Computed values

HSE06+D3 run on C₁₄H₄Br₁₀ (space group #2) finished: longest center-to-vertex distance in the H coordination polyhedron = 1.091 Å
GGA-PBEsol run on Ni₂Co₃Rh (space group #38), -1.2% biaxial strain in the (001) plane finished: net magnetic moment μ = 1.21 Bohr magnetons per atom
PET-OMat-S (machine-learned potential) run on Ni8CuRhAl10 (space group I4/mmm), +3% biaxial strain in the (001) plane finished: volume = 12.6 Å^3/atom
GGA-PBEsol run on PdCu4 (space group Immm) finished: bulk modulus = 175 GPa
HSE06@PBE run on CdKCO₃F (space group #187), at 1.5 GPa finished: calculated minimum vertical band gap = 3.871 eV; vs experimental value: CdKCO3F (P-6m2) at ambient pressure: optical gap 5.11 eV (powder, diffuse reflectance)
SCAN run on Zn₃Pd₂ (space group #164) finished: DOS within ~0.2 eV of E_F = 0.354 states/eV per atom
r2SCAN meta-GGA run on BiAgNa₂S₄ (space group #82) finished: unit cell dimension a = 6.384 Å, length of lattice vector c = 10.85 Å, ρ = 3.688 g/cm3, ⟨d_NN⟩ = 2.558 Å
TPSS run on wurtzite ZnS (space group P63mc), started as wurtzite finished: calculated minimum vertical band gap = 2.352 eV; vs experimental value: band gap 3.91 eV (2H, 2 K, gap at Gamma)
HLE16 run on Cu₂SrO₂ (space group #141) finished: effective mass of electrons = 0.81 mₑ
r2SCAN meta-GGA run on In5MnPt6 (space group Immm) finished: ρ = 14.41 g/cm3, ⟨d_NN⟩ = 2.779 Å, unit cell dimension a = 4.492 Å, lattice parameter b = 6.797 Å, length of lattice vector c = 13.58 Å, average In-site bond length (12 nearest neighbors) = 2.954 Å
PET-OMat-S (machine-learned potential) run on SrZn6 (space group P4/mmm) finished: minimum optical phonon frequency ω_min at the Γ point (imaginary modes negative) = 27.29 cm⁻¹
HSE06 hybrid DFT run on CdMgS₂ (space group #123), at 3 GPa finished: unit cell dimension a = 3.735 Å, length of lattice vector c = 5.287 Å, ρ = 4.521 g/cm3, ⟨d_NN⟩ = 2.641 Å, minimum distance from Mg to its nearest neighbors = 2.641 Å, longest center-to-vertex distance in the Mg coordination polyhedron = 2.643 Å
SOGGA11 run on LaY2ScP4 (space group Imma), -2.25% biaxial strain in the (001) plane finished: volume = 22.6 Å^3/atom
rVV10 run on C6H14N2Te10 (space group P-1) finished: hole conductivity effective mass (directional harmonic mean) = 0.791 mₑ
r2SCAN meta-GGA run on CuMg₃Ba₄ (space group #123) finished: bulk modulus = 18 GPa
GGA-PBEsol run on Ga₃PAs₂ (space group #164) finished: single-crystal elastic constant C33 = 117.8 GPa, single-crystal elastic constant C44 = 38.16 GPa, isotropic Poisson ratio (VRH) = 0.345, polycrystalline longitudinal sound velocity = 4.601 km/s, shear sound speed (polycrystalline) = 2.236 km/s, θ_D from the mean sound velocity = 285.8 K
r2SCAN meta-GGA run on ZnHgSeTe (space group #31), +1% uniaxial strain along [100], other dimensions held (remark: doubtful: the gap is so narrow that the bands may be crossed or inverted) finished: calculated minimum vertical band gap = 0.131 eV
PBE0 run on BaBe2ZnB2O6F2 (space group P-3), at 8 GPa finished: calculated band gap E_g = 8.49 eV
r2SCAN meta-GGA run on YbTlSe₂ (space group #194) (remark: 4f levels left out) finished: Voigt–Reuss–Hill shear modulus = 25.35 GPa, polycrystalline Young's modulus (Hill) = 64.11 GPa, single-crystal elastic constant C11 = 80.04 GPa, single-crystal elastic constant C12 = 27.34 GPa, single-crystal elastic constant C13 = 27.77 GPa
r²SCAN+rVV10 run on Sn₂GeS₆ (space group #148), at 2 GPa finished: hole conductivity effective mass (directional harmonic mean) = 0.721 mₑ
rev-vdW-DF2 run on In2Te (space group Cmcm) finished: calculated band gap E_g = 0.00 eV
r²SCANh run on KLiZn3O4 (space group Cm), +1.5% biaxial strain in the (001) plane finished: calculated minimum vertical band gap = 3.021 eV
GGA-PBEsol run on VIn₂F₆ (space group #12), spins alternating (010) planes finished: net magnetic moment μ = 0.00 Bohr magnetons per atom
PET-MAD-S 1.6 (machine-learned potential) run on C40 CrSi2 (space group P6222), -0.75% biaxial strain in the (0001) plane finished: volume = 11.5 Å^3/atom; vs experimental value: unstrained CrSi2 (P6422): volume 12.02 Å³/atom (diffraction)